## Al₃PAsSb (space group P3m1)
r²SCAN results
remark: doubtful: it includes the strain energy of another functional's geometry
formation energy per atom: -0.49 eV per atom

## lithium rubidium sulfate (space group P6₃)
PBEsol+D3 results
volume per atom: 14.8 Å³ per atom
experiment: RbLiSO4 (P21/c): volume 15.01 Å³/atom (diffraction)

## TaNb₂BiO₁₀ (space group P4̄)
PET-OMat-S+D3(BJ) (machine-learned potential) results
lowest zone-center optical phonon frequency (negative if imaginary): 47.96 cm-1

## CuAl₃ (space group Pm3̄m)
PET-OMat-S (machine-learned potential) results
formation energy per atom: -0.03 eV per atom